formula, symmetry, system, experimental value, functional, remark, result
tetragonal Ni₆In₂N, P4/mmm, "neutral Ni vacancy (13-fold site), calculated in a cell of 36 atoms", -, MS-B86bl, -, density of states within about 0.4 eV of the Fermi level 0.744 states/eV per atom
RhPd, -, "(11-20) film, ~10 Å thick, outermost Pd replaced by Au", -, r²SCAN, -, density of states within about 0.2 eV of the Fermi level 1.528 states/eV per atom
Bi2S3O12, C2/c, "Br substituting for O (site 1 of 6), 1 in 24", -, HISS, doubtful, calculated widest gap near the Fermi level 2.648 eV
orthorhombic Zr₂TeSe, Amm2, -, -, DFT-LDA, doubtful: it includes the strain energy of another functional's geometry, energy of mixing from ZrTe and ZrSe in the P63/mmc structure 42.59 meV/atom
tetragonal MgPt₅Ag₂(100) surface, I4/mmm, slab thickness = 9.8 Å, -, HSE, doubtful: it includes the strain energy of another functional's geometry, surface energy 1.58 J/m²
rhombohedral In₃GaAl₂P₃Sb₂As, R3, -, -, GGA-PBEsol, -, volume 25.9 Å³ per atom
hexagonal CrRu₂(101̄0) surface, P6₃/mmc, slab thickness = 10.7 Å, -, GGA-PBEsol, -, mean distance to the nearest neighbour 2.406 Å; distance between the film's outermost nuclei 9.368 Å; shortest distance between two atoms 2.232 Å
tetragonal K₂HgSnSe₄, I4̄2m, -, K2HgSnSe4 (tetragonal): band gap 2.01 eV, HISS, -, calculated band gap 2.79 eV
trigonal Ag₂Cu₂Al, P3m1, "Au atom occupying a Cu lattice site (site 4 of 4), x_Au = 6.25%", -, r²SCAN, -, density of states within about 0.4 eV of the Fermi level 0.261 states/eV per atom
rhombohedral Pt₄BiSb₃As₄, R3, -, -, TPSS, -, reflectance at 589 nm 57.73 %; refractive index at 589 nm 5.088; extinction coefficient at 589 nm 3.330; refractive index at 193 nm 1.375; extinction coefficient at 193 nm 2.361
NiSiO3, C2/c, -, -, HSE, -, volume 10.8 Å³ per atom
hexagonal Ru₅Ir, P6̄2m, "neutral Ru on the Ir site, supercell size: 36 atoms, chemical potential limit: Ir-rich", -, SCAN+rVV10, doubtful: it includes the strain energy of another functional's geometry, formation energy 0.37 eV
hexagonal Ca₃CoIn₃Sn₂, P6̄2m, "neutral In on the Ca site, 27-atom cell, μi = μi(pure element)", -, DFT-LDA, doubtful: it includes the strain energy of another functional's geometry, formation energy 1.13 eV
tetragonal LaCo₄B₄, P4₂/n, "Lu atom occupying a La lattice site, 1/4 substitution", -, r²SCAN, -, lattice constant a 7.025 Å; lattice constant c 3.771 Å; mean distance from the doped site to its 16 nearest neighbours 2.830 Å; change in volume per atom -1.687 %
cubic tin (Sn), Pa3̄, "(110) face, slab thickness = 4.2 Å", -, HSE, -, density of states within about 0.2 eV of the Fermi level 0.520 states/eV per atom
orthorhombic TiNbGaAl, Pmmm, "Zn atom occupying an Al lattice site, 1/8 substitution", -, r2SCAN+SOC, -, density of states within about 0.4 eV of the Fermi level 0.525 states/eV per atom
Pt2ZnSi2, C2/m, "Ge substituting for Si, 8.33% Ge", -, SOGGA11, -, density of states within about 0.4 eV of the Fermi level 0.277 states/eV per atom
Ruddlesden-Popper Sr₃Fe₂O₆(101) surface, -, slab thickness = 11.2 Å, -, MS-PBEl, not the ground state, work function 3.08 eV
tetragonal Ti₃GaC, P4/mbm, -, -, PET-OMAD-S (machine-learned potential), doubtful, volume 14.0 Å³ per atom
trigonal Ba₄Ir₂O₉, P3̄m1, "Br atom occupying an O lattice site (5-fold site), 1/18 substitution", -, r²SCAN, -, density of states within about 0.4 eV of the Fermi level 0.288 states/eV per atom; spin polarisation near the Fermi level -75.54 %; net spin moment of the cell 7 μB; largest spin moment on one atom 0.922 μB
monoclinic Y₂ZnSn(010) surface, P2₁/m, slab thickness = 8.4 Å, -, r²SCAN, -, surface energy 1.15 J/m²
monoclinic Ga₆PAs₄Sb, Pm, "neutral Sb on the As site (site 4 of 4), 24-atom cell, μi = μi(pure element)", -, PET-OMat-S+D3(BJ) (machine-learned potential), -, formation energy 0.69 eV
tetragonal ScCuOS(100) surface, P4/nmm, slab thickness = 7.2 Å, -, GGA-PBEsol, "doubtful: the cells may differ in a second way, such as a distortion that only some of them made, so their differences needn't come from the stated change", electron affinity 2.53 eV
tetragonal CsCaHF₂, P4/mmm, -, -, revTPSS, -, calculated band gap 4.87 eV
monoclinic La₂Ni₂O₅, C2/c, -, -, HSE, -, calculated widest gap near the Fermi level 2.819 eV; calculated gap between filled and empty levels 2.819 eV; largest spin moment on one atom 1.706 μB
monoclinic Co₂SnGe(010) surface, P2₁/c, slab thickness = 9.4 Å, -, MS-B86bl, -, density of states within about 0.2 eV of the Fermi level 0.665 states/eV per atom
tetragonal Na₃AuO₂, P4₂/mnm, -, -, GGA-PBEsol, -, calculated smallest direct gap 1.800 eV
monoclinic Ta₅Pt, C2/m, -, -, MACE-MPA-0 (machine-learned potential), -, lowest optical phonon at the zone centre (negative if imaginary) 80.58 cm⁻¹
orthorhombic silver copper sulfide (AgCuS), Pnma, "(100) face, slab thickness = 4.0 Å", "bulk AgCuS (room-temperature orthorhombic (beta), Cmc21): band gap 0.9 eV (optical diffuse reflectance)", HSE, -, calculated smallest direct gap 0.393 eV
cubic Ti₃AlC, Pm3̄m, "vanadium atom occupying a Ti lattice site, 1/24 substitution", -, GGA-PBEsol, -, substitution energy 0.71 eV
SrScCuTe3, P21/m, -, -, MS1, -, electron effective mass 0.53 electron masses
tetragonal Pb₅Se₂Te₃, I4/mmm, -, -, r²SCAN, -, volume 32.8 Å³ per atom